First-principles data

Compound & Space group & Case & Theory & Remark & Calculated direct band gap [eV] & measured \\
\hline
ordered GaTe0.5Se0.5 & P6_3mc & 2D sheet, thickness 1 layer & HSE06@PBE & - & 1.996 & GaTe0.5Se0.5 (alloy, monoclinic, C2/m): band gap = 1.8 eV (nanostructure, photoluminescence) \\
Ga2Al3NP4(010) & Cm & 3.7 Å thick layer & HSE06@PBE & - & 3.133 & - \\
boron arsenide (BAs) & P6_3/mmc & 2D sheet, 2 layers thick & DFT-LDA & - & 0.275 & bulk BAs (F-43m): smallest direct gap = 4.12 eV (298 K, ellipsometry) \\
zinc-blende aluminum arsenide(110) & F-43m & 18.1 Å thick layer & MS2 & - & 1.729 & bulk AlAs (cubic, F-43m): smallest direct gap = 2.95 eV \\
ordered Sn0.5Ge0.5O2(010) & P2_1/c & 9.8 Å thick layer & HSE06@PBE & - & 2.791 & - \\
ordered WS1.5Se0.5 & Cm & 2D sheet, thickness 1 layer & HSE06@PBE & - & 2.367 & - \\
Bi2Sb2Se3Te3 & Cm & - & HSE06@PBE & - & 1.095 & - \\
orthorhombic tridymite (SiO2) & C2221 & (110) surface, 13.1 Å film & HSE06@PBE & - & 3.950 & bulk SiO2 (P42/mnm): optical gap = 8.75 eV (single crystal, 290 K, optical absorption threshold) \\
LiBeAs(100) & P4/nmm & 7.5 Å thick layer & GGA-PBEsol & - & 1.497 & - \\
orthorhombic tantalum(V) nitride & - & - & DFT-LDA & - & 1.368 & - \\
WMoSeTe3 & Pm & - & r²SCAN+rVV10 & - & 0.960 & - \\
Sc3AlN4 & C2/m & (010) surface, 7.8 Å film & HSEsol & - & 1.664 & - \\
argutite (germanium dioxide) & - & (100) surface plane, 17.7 Å thick layer & HSE06@PBE & - & 3.647 & bulk GeO2 (rutile, P42/mnm): band gap = 4.6 eV \\
KAgBr2(10-10) & P-3m1 & 7.3 Å thick layer & PBE+D3 & - & 2.414 & - \\
PbCdTe2 & R3m & 2D sheet, 3 layers thick & PBE0@PBE & - & 1.921 & - \\
GaAl2PAs2(010) & Imm2 & 18.0 Å thick layer & HSE06@PBE & - & 2.298 & - \\
hafnium disulfide (HfS2) & P6_3mc & 2D sheet, 2 layers thick & r²SCAN+rVV10 & - & 2.365 & - \\
BaNCSCl(010) & P2_1/m & 9.1 Å thick layer & GGA-PBE & - & 4.052 & - \\
ordered Al0.25Ga0.75N & Cm & - & HSE06@PBE & - & 3.489 & Al0.25Ga0.75N (alloy, P63mc): band gap = 3.95 eV (film, 106 nm, 300 K, spectroscopic ellipsometry) \\
CdHgSe2 & Pmn21 & - & r²SCAN & - & 0.164 & - \\
HfPtS2Se2 & Pm & 2D sheet, thickness 1 layer & LDA+SOC & - & 0.875 & - \\
HfSSe & P3m1 & 2D sheet, thickness 1 layer & HSE06@PBE & - & 2.585 & - \\
BiSb3Se2Te4 & Pm & 2D sheet, 2 layers thick & PBE+rVV10L & - & 0.445 & - \\
CuInSSe & Cc & - & GGA-PBE & doubtful: the gap is so narrow that the bands may be crossed or inverted & 0.035 & CuInSSe (alloy, I-42d): band gap = 1.2 eV \\
ordered Sb2Se1.5Te1.5 & Pm & - & PBEsol+D3 & doubtful: the gap is so narrow that the bands may be crossed or inverted & 0.107 & - \\
lead sulfite (PbSO3) & P2_1/m & (010) surface plane, 10.6 Å thick layer & GGA-PBEsol & - & 3.065 & - \\
ordered Sc0.5Ga0.5N(11-20) & P3m1 & 5.0 Å thick layer & PW91 & - & 1.642 & - \\
SnHfS3(010) & Pnma & 7.4 Å thick layer & HSE & - & 2.312 & - \\
CdSb & Pbca & (001) surface, 4.3 Å film & revPBE & - & 1.236 & - \\
Ga2AlN3(010) & Immm & 8.3 Å thick layer & GGA-PBEsol & - & 1.680 & Ga2AlN3 (alloy, P63mc): band gap = 4.09 eV (film, photoluminescence peak) \\
Al2NP(11-20) & P3m1 & 8.6 Å thick layer & HSE & - & 1.983 & - \\
WMoS3Se & Cm & 2D sheet, thickness 1 layer & HSE06@PBE & - & 2.349 & - \\